{"compound": "Au3AgCu2", "space_group": "P4/mmm", "method": "r2SCAN meta-GGA", "density [g/cm³]": 14.78, "mean distance to the nearest neighbour [Å]": 2.713, "lattice constant a [Å]": 2.888, "lattice constant c [Å]": 11.13, "mean distance from the Au site to its first shell of neighbours [Å]": 2.833}
{"compound": "β-ZrSi", "space_group": "Cmcm", "system": "+3% biaxial strain in the (010) plane", "method": "MACE-MPA-0 (machine-learned potential)", "energy relative to the unstrained cell [meV/atom]": 31.83, "mean in-plane stress, positive in tension [GPa]": 8.898}
{"compound": "WN", "space_group": "P63/mmc", "method": "MS-PBEl", "density of states within about 0.2 eV of the Fermi level [states/eV per atom]": 0.387, "mean Fermi velocity [10⁵ m/s]": 8.231}
{"compound": "CsAcSe2", "space_group": "P63/mmc", "method": "r2SCAN meta-GGA", "static dielectric constant": 10.8}
{"compound": "MoP", "space_group": "P-6m2", "method": "DFT (PBEsol)", "volume [Å³ per atom]": 14.1, "measured": "volume = 14.35 Å³/atom (diffraction)"}
{"compound": "Ga2SnTe", "space_group": "I-42d", "method": "PBEsol+D3", "formation energy [eV per atom]": -0.13}
{"compound": "PtZn2", "space_group": "P-3m1", "method": "r2SCAN meta-GGA", "density of states within about 0.2 eV of the Fermi level [states/eV per atom]": 0.397}
{"compound": "TaP", "space_group": "I41md", "system": "+0.8% biaxial strain in the (001) plane", "method": "DFT (PBEsol)", "lowest optical phonon at the zone centre (negative if imaginary) [cm⁻¹]": 142.3}
{"compound": "NiPt", "space_group": "Pm-3m", "system": "in the unit cell of NiAl", "method": "r2SCAN meta-GGA", "computed band gap [eV]": 0.00, "measured": "unstrained Pt0.5Ni0.5 (alloy, disordered fcc, Fm-3m): band gap = 0 eV (a metal, no gap)"}
{"compound": "WTiSiGe", "space_group": "Pmm2", "method": "r2SCAN meta-GGA", "density of states within about 0.2 eV of the Fermi level [states/eV per atom]": 0.365}
{"compound": "YRuIr", "space_group": "Imma", "system": "ε_biax = +1.5% in the (001) plane", "method": "DFT (PBEsol)", "lowest optical phonon at the zone centre (negative if imaginary) [cm⁻¹]": 57.37}
{"compound": "TaNbPd2", "space_group": "P4/mmm", "method": "DFT (PBEsol)", "elastic constant C33 [GPa]": 357.6, "elastic constant C44 [GPa]": 127.2, "Drude plasma energy (mean over directions) [eV]": 6.420, "Drude plasma energy (in the basal plane) [eV]": 6.337, "Drude plasma energy (along c) [eV]": 6.582, "resistivity times mean free path, ρλ (mean over directions) [10⁻¹⁶ Ω m²]": 7.227}